DFT results

orthorhombic AlGa4InP6 (Pmm2) was studied in HSE06, where its formation energy per atom equals -0.50 eV/atom. Within r2SCAN+D3(BJ), trigonal Sn3TiSSe7 (P3m1) (under 4 GPa pressure) is found to have a volumetric strain of -9.097 %. Within MACE-MPA-0 (machine-learned potential), Pt2PdNi3 (P2/m) is found to have an average volume per atom of 13.3 Å³/atom. tetragonal CdKRbO2 (I4mm) (+1.5% (001) biaxial strain) was studied in r2SCAN, where its CBM effective mass equals 0.70 m₀. Within r2SCAN, Cd2WNbN4 (P-6m2) (at 7.5 GPa) is found to have an a-axis lattice constant of 3.013 angstrom, a c-axis lattice parameter of 11.54 angstrom, a density of 10.21 g/cc, a mean NN distance of 2.193 angstrom, a minimum distance from Nb to its nearest neighbors of 2.144 angstrom and a distance from Nb to its farthest first-shell neighbor of 2.144 angstrom. Within HSE06, triclinic Ni2UP2O10 (P-1) is found to have a magnetic moment of 0.00 Bohr magnetons per atom. trigonal ordered GaSe0.5S0.5 (P-3m1) was studied in r2SCAN+D3(BJ), where its lowest zone-centre optic mode frequency (negative when imaginary) equals 15.45 cm-1. rhombohedral In4GaP4Bi (R3m) (-2% (0001) biaxial strain) was studied in PET-MAD-S 1.6 (machine-learned potential), where its strain-induced change in total energy equals 7.610 meV atom⁻¹ and its direction-averaged in-plane stress σip (positive for tension) equals -2.283 GPa. Within HSE06, tetragonal ordered Mg0.5Zn0.5O (I-42d) is found to have a calculated energy band gap of 3.72 eV. In experiments on Mg0.5Zn0.5O (alloy, P63mc), the band gap is 4.5 eV (film). Within PBEsol+D3(BJ), trigonal CuCsGeF6 (P312) is found to have an average volume per atom of 17.8 Å³/atom. rhombohedral V2ZrC2 (R-3m) was studied in PBEsol, where its calculated energy band gap equals 0.00 eV. Within r2SCAN, rhombohedral In2AgCu2Co3 (R3m) is found to have a magnetic moment of 0.63 Bohr magnetons per atom. Within PBEsol+DMFT, tetragonal ZnCo2Sc3 (P4/mmm) (remark: not the ground state) is found to have a long-time d-shell moment in the paramagnet (maximum over sites) of 0.228 μB, a maximum instantaneous local moment of a d shell of 1.431 μB and a m*/m_band of 1.343. tetragonal In2AuPdZr2Mg2 (P-4m2) was studied in SCAN+rVV10, where its formation energy per atom equals -0.55 eV/atom. tetragonal Ta2Mn2CSi2 (I4/mmm) was studied in PBEsol (remark: without LO-TO splitting), where its ω_max(Γ) equals 758 cm-1. Within HSE06, orthorhombic BiAg3Se4 (Fmm2) is found to have a calculated energy band gap of 0.00 eV. Within BEEF-vdW, WMo2TiSe8 (P3m1) (+3.6% uniaxial strain along [11-20], other dimensions held) is found to have a DOS within ~0.4 eV of EF of 0.195 states/eV per atom, a strain-induced change in total energy of 11.49 meV atom⁻¹ and a uniaxial stress σ (positive in tension) of 4.474 GPa. Within HISS, orthorhombic Zn4FeMn (Immm) (applied [100]–[001] shear of +3.38%) is found to have a DOS within ~0.2 eV of EF of 0.203 states/eV per atom, a spin polarisation in the vicinity of the Fermi level of -24.45 % and a largest single-site spin moment (m_max) of 4.150 μB. cubic ScCs3Br6 (Fm-3m) was studied in r2SCAN, where its calculated energy band gap equals 3.82 eV. tetragonal CdPb3Se4 (P4/mmm) (+2% biaxial strain in (100), no Poisson relaxation) was studied in MS2 (remark: doubtful: the gap is so narrow that the bands may be crossed or inverted), where its calculated Eg (direct) equals 0.528 eV. tetragonal ordered TaW0.8Mo0.2 (P4/mmm) was studied in EAM (force field), where its lowest zone-centre optic mode frequency (negative when imaginary) equals 50.23 cm-1. Within PBEsol, tetragonal Cu2MoZr5 (I4/mmm) (at the lattice parameters of Ti5MoCu2) is found to have a calculated energy band gap of 0.00 eV. Within r2SCAN, TaS2 (Pa-3) is found to have a DOS within ~0.4 eV of EF of 0.815 states/eV per atom. AlNi (C2/m) (+3% biaxial strain in the (001) plane) was studied in MACE-MPA-0 (machine-learned potential), where its strain-induced change in total energy equals 19.03 meV atom⁻¹ and its direction-averaged in-plane stress σip (positive for tension) equals 7.463 GPa.